Simulation summary

DFT (PBEsol) predicts that monoclinic NaHClBr (Cm, #8) has a transverse speed of sound in a polycrystal of 1.097 km/s and an elastic Debye temperature of 126.2 K.

HSE06 hybrid DFT predicts that a (010)-oriented monoclinic LiPoO₂Br surface (P2₁/m, #11) (t_film = 6.1 Å) has a surface energy of 0.40 J/m².

r²SCAN+rVV10 predicts that a substitutional gold impurity at the silver site in orthorhombic Ti₃AgCu₄ (Pmm2, #25) (1-in-4 replacement) has a density of states within about 0.4 eV of the Fermi level of 0.744 states/eV per atom.

r²SCAN+rVV10 gives trigonal MgCdSSe (P3m1, #156) a calculated band gap of 2.23 eV.

DFT (PBEsol) gives Ti5Ge3O (P63/mcm) a density of states within about 0.4 eV of the Fermi level of 0.568 states/eV per atom.

PBEsol+U gives cubic CaMnF₆ (Fm-3m, #225) a largest spin moment on one atom of 2.936 μB.

r²SCAN+rVV10 gives the (11-20) surface of Co3Ni (R-3m) (7.3 Å film) a density of states within about 0.2 eV of the Fermi level of 0.887 states/eV per atom, a spin polarisation near the Fermi level of -64.02 % and a largest spin moment on one atom of 2.081 μB.

HSE06 hybrid DFT predicts that a neutral Co vacancy in RuIr2Co (I-4m2) (32-atom cell) has a density of states within about 0.4 eV of the Fermi level of 0.824 states/eV per atom.

DFT (PBEsol) predicts that the neutral hydrogen interstitial in trigonal Hf₃PdNiAuAl₃ (P3, #143) (27 atoms/cell) has a density of states within about 0.4 eV of the Fermi level of 0.485 states/eV per atom.

DFT (PBEsol) predicts that a (110)-oriented cubic TiPdZn₂ surface (F-43m, #216) (t_film = 6.5 Å) has a work function of 4.35 eV.

HSE06 hybrid DFT gives Te substituting for Se in NiAs-type TiSe (P63/mmc) (1 in 18) a substitution energy of 1.35 eV.

HISS gives a (100)-oriented InRhO₃ perovskite surface (t_film = 5.4 Å) a calculated band gap of 2.17 eV.

r2SCAN meta-GGA gives As substituting for S (next to 2 Ag and 2 Pt) in Pt2AgS4 (P2/m) (1 in 16) a lattice constant a of 6.288 Å, a lattice constant b of 7.205 Å, a lattice constant c of 6.804 Å, a mean distance from the doped site to its 4 nearest neighbours of 2.548 Å and a change in volume per atom of 0.747 %.

HSE06 hybrid DFT predicts that a (110) film of TaPt5 (about 14 Å thick ({311} on the underlying cubic axes), with Ni for the outermost Pt) has a calculated band gap of 0.00 eV.

r2SCAN meta-GGA predicts that monoclinic Ru₂IrRhCo (C2/c, #15) (remark: doubtful: it includes the strain energy of another functional's geometry) has a formation energy of 0.08 eV per atom.

DFT-LDA predicts that a (10-10)-oriented rhombohedral PtNi₃ surface (R-3m, #166) (t_film = 4.5 Å) has a calculated band gap of 0.00 eV.

HSE03 gives a substitutional copper impurity at the palladium site (next to 8 Ag and 4 Pd) in monoclinic Pd₄Ag₅ (C2/m, #12) (1-in-16 replacement) a density of states within about 0.4 eV of the Fermi level of 0.244 states/eV per atom.

HSE06+D3 predicts that rhombohedral HfSe₂ (R-3m, #166) has a calculated band gap of 1.06 eV. In the lab, HfSe2 (phase not stated) shows a band gap of 1.13 eV (single crystal, 298 K, indirect, E perpendicular to c, optical transmission).

HSE06 hybrid DFT gives double perovskite Sr₂InSbO₆ a calculated widest gap near the Fermi level of 3.627 eV and a calculated gap between filled and empty levels of 3.627 eV. When it is measured, the band gap is 4.2 eV (powder, diffuse reflectance).

DSH gives Sc substituting for La in LaIrH6 (R-3m) (1 in 4) a calculated widest gap near the Fermi level of 3.388 eV and a calculated gap between filled and empty levels of 3.388 eV.

r2SCAN meta-GGA predicts that a neutral selenium vacancy (next to 3 V) in rhombohedral V₃FeGaSe₈ (R3m, #160) (26 atoms/cell) has a mean outward shift of the defect site's first shell of neighbours of 0.316 Å and a largest shift of a host atom of 0.448 Å.

r²SCAN+SOC predicts that a substitutional antimony impurity at the silicon site in hexagonal Nb₅Si₃ (P6₃/mcm, #193) (1-in-12 replacement) has a substitution energy of 1.42 eV.

r2SCAN meta-GGA predicts that orthorhombic MnNi₅Zn₆ (Immm, #71) has a formation energy of -0.22 eV per atom.

HSE06 hybrid DFT gives a neutral N vacancy (site 3 of 4) in Ga3Al3N4P2 (P3m1) (36-atom cell, from the pure elements) (remark: doubtful: it includes the strain energy of another functional's geometry) a formation energy of 4.25 eV.